With r2SCAN+rVV10, we obtain for GeSe [No. 62] a volume of 24 Å³/atom. Calculations on Gd$_3$O$_4$ [No. 164] with DFT-r2SCAN yield a volume of 16 Å³/atom. With DFT-r2SCAN, we obtain for V2Mo15In2 [P4/mmm] a volume of 16 Å³/atom. Calculations on X1 phase Y$_2$SiO$_5$ with DFT-HSE06 yield a volume of 12 Å³/atom. Measurements on Y2SiO5 (C2/c) find a volume of 13.83 Å³/atom (diffraction). With DFT-r2SCAN, we obtain for Nb$_2$Fe$_3$Al [No. 194] a volume of 14 Å³/atom. Calculations on ArXe35 [P-6m2] with rev-vdW-DF2 yield a volume of 60 Å³/atom. Calculations on ZnTiRuO$_6$ [No. 65] with DFT-r2SCAN yield a volume of 11 Å³/atom. With DFT-r2SCAN, we obtain for LuY$_3$Cu$_4$Mg$_{12}$S$_{20}$ [No. 25] a volume of 18 Å³/atom.